[DFT (PBEsol)] D03 Cu3Al (space group Fm-3m), at 12 GPa: lattice constant a = 5.638 Å, density = 8.067 g/cm³, mean distance to the nearest neighbour = 2.441 Å, mean distance from the Cu site to its 8 nearest neighbours = 2.441 Å [measured: Cu3Al (Fe3Al type (D0_3), Fm-3m) at ambient pressure: a = 5.832 Å]
[DFT (PBEsol)] Pd1 Pt1 Si1 Sn1 (space group Pmc21), -1.5% biaxial strain parallel to (010): lattice constant a = 3.648 Å, lattice constant b = 6.542 Å, lattice constant c = 5.685 Å, density = 10.97 g/cm³, mean distance to the nearest neighbour = 2.455 Å, shortest distance from Pt to its first shell of neighbours = 2.473 Å
[DFT (PBE)] Fe6TeSe5 (space group R3), at 2 GPa: lattice constant a = 6.325 Å, lattice constant c = 17.89 Å, density = 6.894 g/cm³, mean distance to the nearest neighbour = 2.462 Å, shortest distance from Te to its first shell of neighbours = 2.831 Å, longest distance from Te to its first shell of neighbours = 2.831 Å
[DFT (PBE)] Ga1 In1 P1 Sb1 (space group P3m1): lattice constant a = 4.291 Å, lattice constant c = 21.20 Å, density = 4.970 g/cm³, mean distance to the nearest neighbour = 2.554 Å
[PBE+D3(BJ)] Janus SnSSe (space group P3m1), +1.6% biaxial strain in the (0001) plane: lattice constant a = 3.814 Å, lattice constant c = 5.807 Å, density = 5.216 g/cm³, mean distance to the nearest neighbour = 2.660 Å, shortest distance from Se to its first shell of neighbours = 2.715 Å, longest distance from Se to its first shell of neighbours = 2.715 Å
[rVV10] Hf1 Se2 (space group P63/mmc): lattice constant a = 3.707 Å, lattice constant c = 13.02 Å, density = 7.211 g/cm³, mean distance to the nearest neighbour = 2.728 Å [measured: Hf1 Se2 (P-3m1): density 7.46 g/cm³]
[DFT (PBEsol)] Al6N3PAs2 (space group Cm), -3% uniaxial strain along [001]: lattice constant a = 13.32 Å, lattice constant b = 3.525 Å, lattice constant c = 7.972 Å, density = 3.533 g/cm³, mean distance to the nearest neighbour = 2.029 Å, shortest distance from N to its first shell of neighbours = 1.882 Å
[rev-vdW-DF2] VSn2S6 (space group P-3m1), -1.5% uniaxial strain along [0001]: lattice constant a = 3.573 Å, lattice constant c = 17.00 Å, density = 4.246 g/cm³, mean distance to the nearest neighbour = 2.519 Å, shortest distance from Sn to its first shell of neighbours = 2.562 Å, longest distance from Sn to its first shell of neighbours = 2.563 Å
[DFT (PBE)] Mg2GeSiN4 (space group Pc), +1.5% uniaxial strain along [010]: lattice constant a = 5.118 Å, lattice constant b = 5.510 Å, lattice constant c = 8.288 Å, density = 3.702 g/cm³, mean distance to the nearest neighbour = 1.856 Å, shortest distance from Mg to its first shell of neighbours = 2.071 Å
[DFT (PBEsol)] Mn2 Si2 Sm1 (space group I4/mmm), -2% biaxial strain parallel to (001): lattice constant a = 3.800 Å, lattice constant c = 10.60 Å, density = 6.865 g/cm³, mean distance to the nearest neighbour = 2.464 Å, shortest distance from Mn to its first shell of neighbours = 2.334 Å, longest distance from Mn to its first shell of neighbours = 2.334 Å [measured: unstrained Mn2 Si2 Sm1 (tetragonal ThCr2Si2-type, I4/mmm): a = 3.973, c = 10.503 Å (300 K, powder XRD)]
[DFT (PBEsol)] O4 Si1 Sn1 (space group Cmmm), +1.5% biaxial strain parallel to (010): lattice constant a = 6.370 Å, lattice constant b = 6.416 Å, lattice constant c = 3.001 Å, density = 5.709 g/cm³, mean distance to the nearest neighbour = 1.863 Å, shortest distance from Sn to its first shell of neighbours = 2.049 Å
[DFT (PBEsol)] cubic PbHfO3, external pressure of 5 GPa: lattice constant a = 4.082 Å, density = 10.59 g/cm³, mean distance to the nearest neighbour = 2.210 Å, mean distance from the Hf site to its 6 nearest neighbours = 2.041 Å